Computed values

ordered YGa₀.₅Al₀.₅N₂ (space group P2/m, No. 10) was studied in LDA, where its V/N equals 11.3 Å³ per atom. Within PBE, PbSi2C3 (space group P3m1) is found to have a calculated direct gap Eg,dir of 1.117 eV. Within LDA, CdZn2O3 (space group Cm) (+2.25% uniaxial strain along [100], other dimensions held) (remark: doubtful: the gap is so narrow that the bands may be crossed or inverted) is found to have a calculated direct gap Eg,dir of 0.124 eV. Within r2SCAN, C₆Cr₃Nb₂Ta (space group P-6, No. 174) is found to have an average DOS within approximately ±0.4 eV of the Fermi level of 0.393 states/eV per atom. MnP-type CrP (space group Pnma, No. 62) (+0.75% biaxial strain in the (001) plane) was studied in PET-OMat-S (machine-learned potential), where its V/N equals 12.3 Å³ per atom. When unstrained CrP (Pnma) is measured, the volume is 12.47 Å³/atom (diffraction). InBSb2 (space group P-4m2) (-2% biaxial strain in the (001) plane) was studied in PBE, where its average DOS within approximately ±0.2 eV of the Fermi level equals 0.174 states/eV per atom, its E_strain equals 6.345 meV per atom and its avg. in-plane stress (+ = tension) equals -1.937 GPa. Al₃GaN₆Sc₂ (space group P-1, No. 2) was studied in LAK, where its hole conductivity effective mass (directional harmonic mean) equals 0.409 m₀. PtNi2TeO6 (space group R3) (-0.8% uniaxial strain along [11-20]) was studied in PBE, where its net magnetization equals 0.40 μB/atom. Within r2SCAN, PtCuAsS2 (space group Cmc21) is found to have a V/N of 17.5 Å³ per atom. In the lab, PtCuAsS2 (Cmc21) shows a volume of 17.45 Å³/atom (diffraction). orthorhombic Ag₂O₄S was studied in r2SCAN, where its V/N equals 13.7 Å³ per atom. In experiments on it, the volume is 13.40 Å³/atom (diffraction). Within PET-OMat-S+D3(BJ) (machine-learned potential), ordered Hg₀.₅Cd₀.₅Se₀.₂₅S₀.₂₅Te₀.₅ (space group Pmm2, No. 25) (-1% biaxial strain in the (001) plane) is found to have an E_strain of 0.750 meV per atom and an avg. in-plane stress (+ = tension) of -0.383 GPa. Within LDA, Ir₂PtSi₄Ti (space group Pm, No. 6) is found to have an average DOS within approximately ±0.2 eV of the Fermi level of 0.471 states/eV per atom. HgN₂Ti₂ (space group P4mm, No. 99) was studied in PET-OMAD-S (machine-learned potential), where its formation energy equals -0.97 eV per atom. Within r2SCAN, HfO₆PbSr₂ (space group Fm-3m, No. 225) is found to have a V/N of 14.5 Å³ per atom. CdGaInSe₄ (space group I-4, No. 82) (-4.5% biaxial strain in the (110) plane, other dimensions held) was studied in PBEsol, where its hole conductivity effective mass (directional harmonic mean) equals 0.184 m₀, its E_strain equals 33.73 meV per atom and its avg. in-plane stress (+ = tension) equals -5.087 GPa. Within PBEsol, CeO₂ (space group I4₁/amd, No. 141) is found to have a V/N of 17.7 Å³ per atom. Experiment gives CeO2 (Fm-3m) a volume of 13.19 Å³/atom (295 K, diffraction). ordered Si₀.₅Ge₀.₅ (space group Ama2, No. 40) was studied in GW (G₀W₀@PBE), where its calculated direct gap Eg,dir equals 0.897 eV. Cs₂I₉Pb₃Rb (space group P-3m1, No. 164) was studied in PBEsol, where its electron effective mass equals 0.17 m₀. SnSiGe2 (space group P-4m2) (+2% biaxial strain in the (001) plane) was studied in LDA, where its E_strain equals 6.560 meV per atom and its avg. in-plane stress (+ = tension) equals 2.104 GPa. Within r2SCAN, ScAl2N3 (space group P63mc) (+3.38% shear strain between [1-100] and [11-20]) is found to have a calculated band gap Eg of 3.59 eV. Within WC, C₄Hf₅V (space group P-3m1, No. 164) is found to have a calculated band gap Eg of 0.00 eV. Ta2WPtSe8 (space group P3m1) was studied in PBE+D3(BJ), where its average DOS within approximately ±0.4 eV of the Fermi level equals 0.516 states/eV per atom. Al₃AsB₄N₈ (space group Pmm2, No. 25) was studied in PBE+D3(BJ), where its average DOS within approximately ±0.4 eV of the Fermi level equals 0.272 states/eV per atom. TaSiC2 (space group Pm) was studied in RPBE, where its calculated band gap Eg equals 0.00 eV.